Computed values

AgSn2Sb [R-3m, no. 166] by GGA-PBEsol -> theoretical density 7.652 g/cm3, average nearest-neighbor distance 2.894 angstrom, unit cell dimension a 4.211 angstrom, cell length c 19.80 angstrom, ⟨d⟩ from the Ag site to its 6 NNs 2.846 angstrom
Ba2NiGe [R3m, no. 160] by r2SCAN+rVV10 -> volume 35 Å3/atom
KInH2F4 [I422, no. 97] by GGA-PBEsol -> effective mass of electrons 0.87 m₀
BeHg4Se5 [I-4] by r²SCAN -> lowest optical-branch frequency at the BZ center (negative for an imaginary mode) 22.91 cm^-1
YLaPdCu [F-43m, no. 216], with the lattice vectors of YScPdCu by HISS -> calculated bandgap 0.0 eV
SrAu3 [R-3m] by DFT-LDA -> electronic DOS in a window of about ±0.2 eV centered on the Fermi energy 0.317 states/eV per atom, average Fermi velocity 7.727 10⁵ m/s
Hf3ZrO8 [P-4m2, no. 115], -1.5% isotropic strain within the (100) plane by r²SCAN (remark: without LO-TO splitting) -> ω_max(Γ) 681 cm^-1
RbBiSeTe [R3m, no. 160] by HSEsol -> volume 34 Å3/atom
KHS [P2_1/m, no. 11], -2.4% isotropic strain within the (001) plane by PET-OMAD-S (machine-learned potential) -> strain energy Es 3.483 meV per atom, mean in-plane stress σ∥ (positive = tensile) -1.120 GPa
La2GaAl2Ge [P-6m2, no. 187] by HISS+SOC -> electronic DOS in a window of about ±0.2 eV centered on the Fermi energy 0.353 states/eV per atom, shear modulus (VRH average) 63.10 GPa, Hill Young's modulus EH 148.6 GPa, C11 178.9 GPa, C12 42.90 GPa, C13 38.81 GPa
PbGa2S2Se2 [Cccm, no. 66] by HSE -> lowest optical-branch frequency at the BZ center (negative for an imaginary mode) 12.37 cm^-1
MgPdCuSi [F-43m, no. 216] by GGA-PBEsol -> incompressibility 132 GPa
BAl4As5 [I-4, no. 82] by revTPSS (remark: doubtful: it includes the strain energy of another functional's geometry) -> ΔEf -0.3 eV/atom
PtPdNi4 [F-43m], on the lattice of MnPdNi4 by WC -> electronic DOS in a window of about ±0.2 eV centered on the Fermi energy 1.704 states/eV per atom, electron spin polarization in an energy window around EF -66.91 %, highest spin moment of any atom 0.658 μB
HfTi2N2 [C2/m, no. 12] by PET-OMat-S (machine-learned potential) -> volume 12 Å3/atom
hexagonal FeGe [P6/mmm, no. 191], under uniaxial strain of -1.2% in the [1-100] direction by PET-OMat-S (machine-learned potential) -> strain energy Es 1.369 meV per atom, tension-positive uniaxial stress -2.509 GPa
WZnAl2 [Fmmm] by PET-OMat-S (machine-learned potential) -> volume 15 Å3/atom
stannite BeCu2SnSe4 by r²SCAN -> lowest optical-branch frequency at the BZ center (negative for an imaginary mode) 66.68 cm^-1
VCr2 [I4/mmm, no. 139] by RPA@r2SCAN -> ΔEf -0.1 eV/atom
TiPt2Ge3 [Pm, no. 6], with the lattice vectors of HfPt2Ge3 by r²SCAN -> electronic DOS in a window of about ±0.2 eV centered on the Fermi energy 0.649 states/eV per atom, direction-averaged Drude plasma frequency 3.276 eV, orientation-averaged ρλ product 17.87 10⁻¹⁶ Ω m²
ZrTaSi2 [P2_1/m, no. 11] by r²SCAN -> ⟨d⟩ from the Ta site to its 7 NNs 2.693 angstrom
Cd4MgSeTe4 [I-4m2, no. 119] by r2SCAN+rVV10+SOC -> volume 33 Å3/atom
C3Si5 [I-42m, no. 121] by GGA-PBEsol -> ω_max(Γ) of the simulation cell 733.4 cm^-1
ZrSn2S4Se2 [P3m1, no. 156], pressurized to 1 GPa by r2SCAN+D3(BJ) (remark: without LO-TO splitting) -> ω_max(Γ) 354 cm^-1
anticotunnite Li2O, under uniaxial strain of +1.6% in the [100] direction by GGA-PBEsol -> lowest optical-branch frequency at the BZ center (negative for an imaginary mode) 165.1 cm^-1
Y2ScAlS6 [R3, no. 146] by r2SCAN+D3(BJ) -> effective mass of electrons 1.19 m₀
Ag3NbSe2Te2 [Cmm2, no. 35] by rSCAN (remark: doubtful: it includes the strain energy of another functional's geometry) -> ΔEf -0.4 eV/atom
LaYSbN2 [I4mm, no. 107] by MACE-MPA-0 (machine-learned potential) (remark: doubtful: it relaxed to a cell whose proportions differ from the given one's by over 8%; without LO-TO splitting) -> ω_max(Γ) 443 cm^-1
Na4BaP2 [R-3m] by WC -> incompressibility 31 GPa
L12 SnPt3 [Pm-3m, no. 221] by TM -> volume 16 Å3/atom; vs experiment: volume 16.00 Å³/atom (diffraction)
CaZn4Se5 [I-4m2, no. 119] by GGA-PBEsol (remark: without LO-TO splitting) -> ω_max(Γ) 282 cm^-1
SnSi5 [I-4m2, no. 119], under uniaxial strain of +3% in the [001] direction by GGA-PBEsol -> strain energy Es 6.350 meV per atom, tension-positive uniaxial stress 3.183 GPa